DFT results

We ran GGA-PBEsol on Cd (R-3m) and found that its atomic volume is 21.1 Å³/atom. Experimentally, Cd (P63/mmc) has a volume of 21.59 Å³/atom (diffraction).
When rutile SnO2 (P42/mnm) (+1% biaxial strain in the (110) plane) is calculated with r2SCAN+SOC, the atomic volume is 12.3 Å³/atom. When unstrained SnO2 (P42/mnm) is measured, the volume is 11.92 Å³/atom (diffraction).
We ran RPBE+D3 on AgCuGa2Se4 (I-4) ((001) in-plane biaxial strain of +2%) and found that its calculated band gap E_g is 0.20 eV.
When rock-salt RbBr is calculated with LDA, the atomic volume is 37.1 Å³/atom. When it is measured, the volume is 40.65 Å³/atom (diffraction).
We ran GGA-PBE on a sheet of V2MoO8 (-0.5% uniaxial strain along a shortest lattice vector) and found that its directional harmonic mean hole mass ⟨1/m_h*⟩⁻¹ is 6.282 mₑ, its strain energy per atom is 0.113 meV per atom and its σ_2D (uniaxial, tensile positive) is -0.259 N/m.
We ran LDA on spinel CuCr2S4 (Fd-3m input geometry) (remark: doubtful: it includes the strain energy of another functional's geometry) and found that its ΔE (vs. I41/amd phase) is 0.03 meV per atom.
When MnFe3Ni12 (P4/mmm) is calculated with r²SCAN, the D(E) averaged from about 0.4 eV below to about 0.4 eV above E_F is 0.528 states/eV per atom, the spin polarisation near the Fermi level is -45.36 % and the largest on-site spin moment is 3.520 Bohr magnetons.
We ran PET-OMat-S (machine-learned potential) on an isolated sheet of BiSbSe3 (+3% equibiaxial in-plane strain) and found that its strain energy per atom is 12.04 meV per atom and its average in-plane stress (tensile positive) is 2.059 N/m.
When SrPbAsBr (Pmm2) is calculated with PBEsol+D3(BJ) (remark: doubtful: the gap is so narrow that the bands may be inverted), the directional harmonic mean hole mass ⟨1/m_h*⟩⁻¹ is 0.784 mₑ.
We ran BLYP on BP (P-6m2) and found that its D(E) averaged from about 0.2 eV below to about 0.2 eV above E_F is 0.319 states/eV per atom and its average electron speed at the Fermi level is 13.87 10⁵ m/s.
When ordered Mg0.875Zn0.125O (P2/m) (+3% biaxial strain in (010), no Poisson relaxation) is calculated with rigid-ion Morse (force field), the strain energy per atom is 20.01 meV per atom and the mean biaxial stress (tension positive) is 10.48 GPa.
We ran AM05 on In3PAsSb (Imm2) ((001) in-plane biaxial strain of +1.5%) and found that its strain energy per atom is 2.805 meV per atom and its mean biaxial stress (tension positive) is 1.001 GPa.
When CoTiNi2Ge4 (Pm) ((100) in-plane biaxial strain of +1%) is calculated with GGA-PBE, the D(E) averaged from about 0.2 eV below to about 0.2 eV above E_F is 0.553 states/eV per atom, the strain energy per atom is 0.460 meV per atom and the mean biaxial stress (tension positive) is 0.666 GPa.
When Mg2PtO4 (Imma) (-1.5% [001] uniaxial strain) is calculated with PET-MAD-S 1.6 (machine-learned potential), the atomic volume is 11.0 Å³/atom.
When Mo2N (R-3m) ((0001) in-plane biaxial strain of -1.5%) is calculated with GGA-PBE, the D(E) averaged from about 0.2 eV below to about 0.2 eV above E_F is 0.564 states/eV per atom, the average electron speed at the Fermi level is 4.030 10⁵ m/s, the strain energy per atom is 9.180 meV per atom and the mean biaxial stress (tension positive) is -8.185 GPa.
We ran GGA-PBE on Ti3P2Te3 (P-62m) and found that its mass per unit volume is 6.064 g/cm^3, its nearest-neighbor distance averaged over all atoms is 2.726 angstrom, its unit-cell parameter a is 7.924 angstrom, its unit-cell parameter c is 2.963 angstrom and its average distance from the Te site to its 3 nearest neighbors is 2.782 angstrom.